DFT results

TiCoSi [Pnma], 2 GPa | r²SCAN | a-axis length 6.076 Å | lattice parameter b 3.680 Å | unit cell dimension c 6.802 Å | ρ_calc 5.891 g/cc | average nearest-neighbor distance ⟨dNN⟩ 2.372 Å | shortest Si nearest-neighbour distance 2.261 Å; vs observed: TiCoSi (Pnma): a = 6.1 Å (powder, Guinier X-ray diffraction, on the paper's own axes)
Hf4Fe3Zn [P4/mmm] | LDA (remark: doubtful) | electronic density of states near the Fermi level (within about 0.2 eV) 0.605 states/eV per atom
N [P21], 1 GPa | B1WC | calculated E_gap 8.64 eV; vs observed: N2 (Pa-3): optical gap = 8.5 eV (film, 6 K, VUV absorption)
double perovskite LiLa2NbO6, biaxially strained by -2.4% in the (001) plane | GGA-PBEsol | calculated minimum vertical band gap 3.611 eV